DFT results

When Ta3Mn8Cd (space group P3m1) is calculated with HSE06, the magnetic moment per atom is 1.36 μB per atom.

We ran r2SCAN on CoPt3 (space group Pm-3m) (+1% uniaxial strain along [001]) and found that its magnetic moment per atom is 0.76 μB per atom. In the lab, unstrained Co0.25Pt0.75 (Pm-3m) shows a saturation moment per atom of 0.7 μB.

When Na₂IrF₆ (space group P-31m, No. 162) (under an applied pressure of 7.5 GPa) is calculated with PBEsol, the magnetic moment per atom is 0.11 μB per atom.

We ran HSE12 on MgV₂ZrO₆ (space group R3, No. 146) (FM ordering) and found that its magnetic moment per atom is 0.40 μB per atom.

When FeAlSn (space group I4mm, No. 107) (biaxially strained by +2.25% in the (001) plane, cell otherwise fixed) is calculated with SOGGA11, the magnetic moment per atom is 0.33 μB per atom.

When MnMoO₄ (space group P4/nbm, No. 125) is calculated with PBEsol (remark: not the ground state), the magnetic moment per atom is 0.83 μB per atom.

When TiMnO₃-II ((0001) plane strained biaxially by -2.4%) is calculated with optB86b-vdW+U, the magnetic moment per atom is 0.00 μB per atom.

When FeCo3Pd (space group P21/m) is calculated with mBEEF, the magnetic moment per atom is 1.76 μB per atom.